First-principles data

When matlockite-type BaClF (P4/nmm) is calculated with r2SCAN, the C44 is 21.2 GPa. Measurements on it find a C44 of 20.4 GPa (sound velocities).

When α-WB is calculated with r2SCAN, the C44 is 242 GPa and the C66 is 269 GPa.